B-alpha CsSnI3; SevenNet-0+D3(BJ) (machine-learned potential); volume per atom: 46.7 Å^3/atom; vs expt.: CsSnI3 (Pnma): volume 43.59 Å³/atom (300 K, diffraction)
ordered Mg0.5Zn0.5O in P3m1, #156, +3% isotropic strain within the (0001) plane; PBE+D3(BJ); calculated lowest direct bandgap: 1.864 eV; vs expt.: Mg0.5Zn0.5O (alloy, P63mc): band gap 4.5 eV (film)
O6 Ru1 Sr2 Ta1 in P4/mmm, #123; MACE-MPA-0 (machine-learned potential); compression modulus: 159 GPa
SiGe in Cm; Tersoff (force field); volume per atom: 21.3 Å^3/atom